Computed values

With HSE06, we obtain for calcium titanium trioxide (CaTiO₃) [R3c, #161] a calculated energy band gap of 4.39 eV. In experiments on CaTiO3 (perovskite, Pnma), the band gap is 3.5 eV (approximate).

With r²SCAN, we obtain for Zn₂FeCr₃O₈ [R3̄m, #166] a largest atomic magnetic moment of 3.90 μ_B, a saturation magnetisation μ_0M_s of 0.00 T and an energy by which FM order is favored over the best competing order of -55 meV per magnetic atom.

With r²SCAN, we obtain for MnFeAl2 [Pmmm] a cell volume per atom of 13.2 Å^3/atom.

Calculations on cesium ruthenate(VI) (Cs₂RuO₄) [Pnma, #62] with HSE06 yield a calculated smallest direct gap of 2.70 eV and a bandgap calculated with spin–orbit coupling (SOC) of 2.68 eV.

With r²SCAN, we obtain for Fe₂Co₄GaSi(112) [P4/mmm, #123] (slab: large) a r²SCAN adsorption energy of N of -0.16 eV, a r²SCAN adsorption energy of O of -0.61 eV and a r2SCAN adsorption energy of N relative to that of O of 0.45 eV.

Calculations on PdCd₄ [Im3̄m, #229] with r²SCAN yield a magnetization M of 0.00 μB/atom.

Calculations on the (101) surface of Pt2NiGe [Fmmm] (no spin) with r²SCAN yield a WF of 4.96 eV.

Calculations on Sc2RhGa [Fm-3m] with r²SCAN+rVV10 yield a cell volume per atom of 17.5 Å^3/atom.

With the study of doping limits (r²SCAN, against HSE06's band edges), we obtain for BaNd₂S₄ [I4̄2d, #122] an EF − EV at the p-type doping limit of 1.43 eV and an n-type dopability limit below the conduction-band minimum (CBM) of 0.12 eV.

Calculations on the (102̄) surface plane of lithium zinc orthogermanate (Li₂ZnGeO₄) [Pc, #7] with r²SCAN yield a surface energy per unit area of 1.14 J m⁻².

Calculations on La₂SbH₃ [C2/m, #12] with r²SCAN yield a magnetization M of 0.00 μB/atom.

Calculations on Ti₈N₅ [P4̄m2, #115] with r²SCAN yield a mass density of 5.02 g/cc, an energy relative to competing phases of 44 meV/atom, a cohesion energy of 6.31 eV/atom and a density of states at the Fermi level of 0.49 per eV per atom.

Calculations on Cu₂GeTe₂Se [Cmc2₁, #36] with HSE06 yield a calculated smallest direct gap of 0.55 eV and a bandgap calculated with spin–orbit coupling (SOC) of 0.27 eV.

Calculations on LiGeTaO5 [C2/c] with HSE06 yield a calculated energy band gap of 5.49 eV.

Calculations on LaY₃₅Mo₆O₇₂ [P1, #1] with r²SCAN yield a cell volume per atom of 13.5 Å^3/atom.

Calculations on Gd₃MgO [Pm3̄m, #221] with r²SCAN yield a bulk modulus of 67 GPa.

Calculations on BaGa₂B₂O₇(110) [Cmcm, #63] with r²SCAN+rVV10 yield an E_vac − E_CBM (semilocal DFT) of 2.05 eV and a semi-local DFT ionization potential (IP) of 6.91 eV.

With r²SCAN+rVV10, we obtain for Pb₃As₂Te₂S₄ [R3̄m, #166] a cell volume per atom of 25.9 Å^3/atom.

With r²SCAN, we obtain for Fe₄Co₅(109) [I4/mmm, #139] a surface energy per unit area of 2.69 J m⁻².

With r²SCAN, we obtain for Nd₄Cu₂O₇ [C2/m, #12] (remark: 4f moments left out) a magnetization M of 0.00 μB/atom.

Calculations on Cd₄ZnTe₅ [R3m, #160] with HSE06 yield a calculated smallest direct gap of 1.53 eV. In experiments on Cd4ZnTe5 (alloy, F-43m), the band gap is 1.57 eV (300 K, optical transmission cut-on).

With DD-r²SCANH with spin-orbit coupling, we obtain for Sr₂GaSbO₆ [I4/m, #87] a calculated energy band gap of 4.45 eV. As measured, it has a band gap of 3.52 eV (powder, 295 K, diffuse reflectance).

Calculations on Ba3In2O6 [I4/mmm] with r²SCAN yield a bulk modulus of 100 GPa.

Calculations on Nb5As4 [I4/m] with r²SCAN yield a modulus of rigidity of 67 GPa and a Young's modulus E of 169 GPa.

Calculations on Ta₆S [P1̄, #2] with r²SCAN+rVV10 yield a cell volume per atom of 17.3 Å^3/atom. Experimentally, it has a volume of 17.26 Å³/atom (diffraction).

Calculations on ZrIn₃(114) [I4/mmm, #139] with r²SCAN (remark: on (114), N next to Zr, H to In and Zr) yield a r²SCAN co-adsorption energy of adjacent NH₃ fragments of -0.81 eV.

Calculations on SrP₂ [P2₁/c, #14] with r²SCAN yield a bulk modulus of 42 GPa.

With r²SCAN+rVV10, we obtain for Al2SnO5 [C2/c] a mass density of 5.28 g/cc, an energy relative to competing phases of 63 meV/atom and a cohesion energy of 5.93 eV/atom.

With r²SCAN, we obtain for the (11-21) surface of Ca3Al3SbSi2O14 [P321] (remark: may be polar) a surface energy per unit area of 1.37 J m⁻².

With r²SCAN, we obtain for ScZr₂NbC₄ [R3̄m, #166] a bulk modulus of 226 GPa.

With r²SCAN, we obtain for Na₂CuP [Cmcm, #63] a cell volume per atom of 19.4 Å^3/atom. In experiments on it, the volume is 20.05 Å³/atom (diffraction).

Calculations on InAlSb₂(112) [P4̄m2, #115] with the study of adsorption in HSE06 (starting from r²SCAN+rVV10's structures) yield a hybrid-DFT (HSE06) adsorption energy for *O of 0.08 eV, a hybrid-DFT (HSE06) adsorption energy for *S of -0.35 eV and a difference in adsorption energies (O minus S) at the HSE06 level of 0.43 eV.